RuWO6 (P4/m); r²SCAN+rVV10; atomic volume: 12.6 Å³/atom
SnMoO4 (I41md); r²SCAN+U; atomic volume: 11.8 Å³/atom
KAl2SbO6 (P1); r2SCAN; atomic volume: 11.7 Å³/atom
BaFe2TiO6 (R-3m); r²SCAN+U; atomic volume: 13.3 Å³/atom
Ni2NbSi (P21); r2SCAN; atomic volume: 12.4 Å³/atom
Ba3Fe4Zn2As4P2 (I4/mmm); r2SCAN; atomic volume: 21.3 Å³/atom
Cu5AlO3S (Pca21); r²SCAN+rVV10; atomic volume: 11.6 Å³/atom
Sc4N (R-3m); r2SCAN; atomic volume: 19.4 Å³/atom
Ta4As3 (I-43d); r2SCAN; atomic volume: 17.1 Å³/atom
NaBiO2 (Cc); r²SCAN+rVV10; atomic volume: 15.2 Å³/atom; vs measured: NaBiO2 (C2/c): volume = 15.60 Å³/atom (diffraction)
CuZnGaS3 (I212121); r2SCAN; atomic volume: 18.9 Å³/atom
KLaTaMoO6 (P1); r2SCAN; atomic volume: 13.0 Å³/atom
FeBe3H4 (P-43m); PBEsol; atomic volume: 8.9 Å³/atom
Y2Mn4C5 (C2/m); r2SCAN; atomic volume: 11.7 Å³/atom
L12 Fe3Pd (Pm-3m); r2SCAN; atomic volume: 13.0 Å³/atom; vs measured: volume = 13.91 Å³/atom (diffraction)
Fe2Ru3RhSn2 (P-4m2); r2SCAN; atomic volume: 14.8 Å³/atom
VCrAl4 (C2); r2SCAN; atomic volume: 15.0 Å³/atom
Pt4CuSb3 (R-3m); r²SCAN+rVV10; atomic volume: 18.8 Å³/atom
PdCu2Bi (Pmmn); r²SCAN+rVV10; atomic volume: 16.3 Å³/atom
CoTi2Te5 (P-3m1); r²SCAN+rVV10; atomic volume: 26.3 Å³/atom
InGe2As (I-42d); r2SCAN; atomic volume: 26.1 Å³/atom
SrMgFe2 (Immm); r2SCAN; atomic volume: 25.7 Å³/atom
Sr2YAlO5 (Pnma); r2SCAN; atomic volume: 15.1 Å³/atom
BaLa2Ga2As4 (P21/c); r2SCAN; atomic volume: 27.9 Å³/atom